Formula & Space group & Case & Theory & Remark & Result & experiment \\
\hline
TaMoS2Se2 & P3m1 & at 3 GPa & PBE+D3(BJ) & - & (V − V0)/V0 -4.841 % & - \\
KCrS2 & R-3m & - & B3LYP & - & maximum spin magnetic moment on a single atom 2.902 μ_B & ordered moment 3.04 μB (powder, for Cr, neutron diffraction) \\
Al5PAs4 & R3m & - & GFN1-xTB (tight binding) & - & lowest optical phonon frequency at Γ (imaginary shown as negative) 39.25 cm^-1 & - \\
CuSe3 & P4/mmm & - & DFT-PBEsol & - & mean Fermi velocity ⟨vF⟩ 11.78 10⁵ m/s & - \\
Hf3Ni2Si3 & Cmcm & (100) in-plane biaxial strain of +3.6% & DFT-PBEsol & - & length of lattice vector a 3.697 Å; lattice constant b 10.08 Å; cell length c 13.27 Å; ρ 9.895 g cm⁻³; mean distance to the closest neighbouring atom 2.459 Å; shortest bond length from Hf to its first coordination sphere 2.706 Å & Hf3Ni2Si3 (Cmcm): a = 3.831, b = 9.862, c = 13.003 Å (diffraction, on the paper's own axes); unstrained Hf3Ni2Si3 (orthorhombic, Cmcm): density 9.97 g/cm³ (X-ray density, X-ray diffraction) \\
tetragonal PbTiO3 & - & - & GW (G0W0@LDA) & - & calculated direct gap Eg,dir 3.767 eV & - \\
cristobalite-type BPO4 & - & -0.5% uniaxial deformation along [100] & PBE+D3(BJ) & - & mean atomic volume 10.1 Å^3/atom & unstrained BPO4 (I-4): volume 10.38 Å³/atom (diffraction) \\
La4PdNiO8 & C2/m & at a pressure of 1.5 GPa & DFT-PBE & not the ground state & length of lattice vector a 13.38 Å; lattice constant b 3.918 Å; cell length c 8.023 Å; ρ 6.835 g cm⁻³; mean distance to the closest neighbouring atom 2.136 Å; shortest bond length from Ni to its first coordination sphere 1.959 Å & - \\